## YSc4InN6 (space group P4mm)
PBEsol results
enthalpy of formation: -1.6 eV atom⁻¹

## TaNbP2 (space group Imm2), Imm2 order with 17% unlike pairs
PBEsol results
enthalpy of formation: -1.1 eV atom⁻¹

## rhombohedral Zr$_{3}$Sn$_{3}$N$_{8}$ (space group R3)
LDA results
remark: doubtful: it includes the strain energy of another functional's geometry
enthalpy of formation: -1.0 eV atom⁻¹

## HfTi2TaO8 (space group Cmmm)
PBE results
remark: doubtful: it includes the strain energy of another functional's geometry
enthalpy of formation: -3.0 eV atom⁻¹

## hexagonal ReMoSe$_{4}$ (space group P$\bar{6}$m2)
rev-vdW-DF2 results
enthalpy of formation: -0.4 eV atom⁻¹

## monoclinic VSnSe$_{4}$ (space group P2/m)
PBE+D3(BJ) results
enthalpy of formation: -0.4 eV atom⁻¹

## orthorhombic CsPbClI$_{2}$ (space group Pmmm)
PBE results
enthalpy of formation: -1.2 eV atom⁻¹

## L12 YAl$_{3}$ (space group Pm$\bar{3}$m)
PBEsol results
enthalpy of formation: -0.5 eV atom⁻¹
experiment: YAl3 (P63/mmc): formation enthalpy = -186 kJ/mol, or -0.481 eV per atom (give or take 0.019, at 298 K, by high-temperature Calvet calorimetry)

## monoclinic Sc$_{4}$AlInN$_{6}$ (space group C2)
r2SCAN results
enthalpy of formation: -1.6 eV atom⁻¹

## monoclinic HgMnS$_{2}$ (space group Cm)
AM05 results
enthalpy of formation: -0.3 eV atom⁻¹

## cubic CuSe (space group Fm$\bar{3}$m)
PET-OMat-S (machine-learned potential) results
remark: doubtful: it includes the strain energy of another functional's geometry
enthalpy of formation: -0.1 eV atom⁻¹
experiment: CuSe (P63/mmc): formation enthalpy = -33.5 kJ/mol (powder, 298.15 K, EMF)

## trigonal ordered Sb$_{2}$Se$_{0.5}$S$_{0.5}$ (space group P3m1)
LDA results
remark: doubtful: it includes the strain energy of another functional's geometry
enthalpy of formation: -0.1 eV atom⁻¹

## monoclinic ordered Mg$_{0.5}$Zn$_{0.5}$Cl$_{2}$ (space group P2/m)
LDA results
remark: doubtful: it includes the strain energy of another functional's geometry
enthalpy of formation: -1.7 eV atom⁻¹

## orthorhombic Pb$_{2}$SnS$_{2}$Se (space group Imm2)
PBEsol results
enthalpy of formation: -0.5 eV atom⁻¹

## Co4FeSbO8 (space group C2/m)
PBE+U results
enthalpy of formation: -1.6 eV atom⁻¹

## tetragonal SnPbS$_{2}$ (space group P4/mmm)
PBEsol results
enthalpy of formation: -0.5 eV atom⁻¹